Simulation summary

[MACE-MPA-0 (machine-learned potential)] PtIrCu2 intermetallic (Fm-3m, no. 225): isotropic shear modulus μ (Hill approximation) = 46.67 GPa, isotropic Young's modulus in the Voigt–Reuss–Hill (VRH) scheme = 130.3 GPa, elastic constant C11 = 216.5 GPa, elastic constant C12 = 205.6 GPa, elastic constant C44 = 130.6 GPa, Poisson's ratio from the Hill-averaged bulk and shear moduli = 0.396
[HSE06] Ca2AgSn (P4/mmm): electronic DOS in a window of about ±0.2 eV centered on the Fermi energy = 0.367 states/eV per atom
[PBEsol+DMFT] rocksalt niobium monocarbide, uniaxially strained by +2.25% along [111]: largest persistent d-electron local moment in the paramagnet = 0.024 μ_B, largest equal-time local magnetic moment of any d shell = 1.653 μ_B, quasiparticle mass renormalization = 1.054
[PET-OMat-S (machine-learned potential)] zirconium titanium molybdenum nitride (Zr2TiMo3N6) (P312, no. 149): isotropic shear modulus μ (Hill approximation) = 162.0 GPa, isotropic Young's modulus in the Voigt–Reuss–Hill (VRH) scheme = 407.8 GPa, elastic constant C11 = 434.5 GPa, elastic constant C12 = 166.6 GPa, elastic constant C13 = 186.9 GPa, elastic constant C33 = 628.2 GPa
[LDA] L12 GaFe3 (Pm-3m, no. 221): atomic volume = 11.3 Å³/atom; vs experimental value: volume = 12.45 Å³/atom (diffraction)
[HSE06] iridium monosilicide (IrSi) (P21/c, no. 14): atomic volume = 13.6 Å³/atom; vs experimental value: IrSi (Pnma): volume = 13.99 Å³/atom (diffraction)
[PBEsol] molybdenum triselenide (MoSe3) (P6322, no. 182): atomic volume = 22.4 Å³/atom
[PBEsol] Li3YAs2 (P-3m1): elastic constant C44 = 50.29 GPa, Poisson's ratio from the Hill-averaged bulk and shear moduli = 0.172, polycrystalline longitudinal sound velocity = 5.408 km s⁻¹, vt (polycrystal) = 3.404 km s⁻¹, Debye temperature from elastic constants = 434.0 K
[optB86b-vdW] cadmium antimonide (CdSb2) (I4122, no. 98), under biaxial strain of +1.5% in the (110) plane: electronic DOS in a window of about ±0.2 eV centered on the Fermi energy = 0.160 states/eV per atom
[HSE06] ordered Sr0.5Ca0.5CO3 (R-3, no. 148): enthalpy of formation = -2.37 eV/atom
[LDA] titanium manganese rhodium germanide (TiMnRhGe) (F-43m, no. 216), under biaxial strain of +1.6% in the (001) plane: strain energy = 8.380 meV/atom, average in-plane stress (σxx + σyy)/2 (tensile > 0) = 6.545 GPa
[PBEsol] rhodium scandium aluminum sulfide (RhScAl2S6) (R-3, no. 148): elastic constant C33 = 116.9 GPa, elastic constant C44 = 53.60 GPa, frequency of the highest optical mode at Γ in the computed cell = 391.1 cm⁻¹, RhAl3S6–RhSc3S6 mixing energy (R-3 endmembers as reference) = 26.60 meV/atom, Poisson's ratio from the Hill-averaged bulk and shear moduli = 0.253, polycrystalline longitudinal sound velocity = 6.315 km s⁻¹
[LDA (VWN)] ordered Sc0.25In0.25Al0.5N (P-4m2, no. 115), under biaxial strain of -1.2% in the (100) plane: theoretical minimum direct band gap = 2.042 eV
[PBE0] hexagonal BaBr2 (P-62m), +3% uniaxial strain along [1-100], other dimensions held: theoretical minimum direct band gap = 5.631 eV
[r2SCAN] ordered Sn0.5Ge1.5C (P3m1, no. 156): atomic volume = 17.0 Å³/atom
[rev-vdW-DF2] WNbSe2Te2 (P3m1, no. 156): enthalpy of formation = -0.41 eV/atom
[r2SCAN+SOC] Na3AuC4N4 (R3c): atomic volume = 16.1 Å³/atom
[PBEsol] aluminum (Al) (Fm-3m, no. 225), uniaxially strained by -2.4% along [111] (remark: doubtful: the k-mesh, or the interpolation on it, may be too coarse): atomic volume = 16.0 Å³/atom; vs experimental value: unstrained Al (Fm-3m): volume = 16.60 Å³/atom (diffraction)
[PBEsol] RbYSeTe (R3m) (remark: without LO-TO splitting): highest-frequency Γ mode without LO–TO splitting = 193 cm⁻¹
[PET-OMat-S (machine-learned potential)] copper titanium sulfide (Cu4TiS4) (I-42m, no. 121): enthalpy of formation = -0.61 eV/atom
[PBEsol] beta-magnesium silicide, pressurized to 6 GPa (remark: without LO-TO splitting): highest-frequency Γ mode without LO–TO splitting = 328 cm⁻¹; vs experimental value: Mg2Si (Fm-3m) at ambient pressure: highest zone-centre phonon = 266.9 cm⁻¹ (300 K, infrared-active TO mode)
[PET-OMat-S (machine-learned potential)] calcium zinc phosphide (CaZn2P2) (P-3m1, no. 164), under biaxial strain of +1.5% in the (0001) plane: strain energy = 4.060 meV/atom, average in-plane stress (σxx + σyy)/2 (tensile > 0) = 2.169 GPa
[LDA] TiZr3 (Pmm2) (remark: doubtful: it includes the strain energy of another functional's geometry): enthalpy of formation = 0.05 eV/atom
[r2SCAN] barium copper boride (BaCu3B2) (P6/mmm, no. 191): electronic DOS in a window of about ±0.2 eV centered on the Fermi energy = 0.375 states/eV per atom, Drude plasma energy ħω_p averaged over directions = 4.635 eV, bare in-plane plasma frequency ωp,ab = 4.574 eV, ħω_p,c = 4.754 eV, directionally averaged resistivity–mean free path product = 13.50 10⁻¹⁶ Ω m², ρλ perpendicular to the c-axis = 14.17 10⁻¹⁶ Ω m²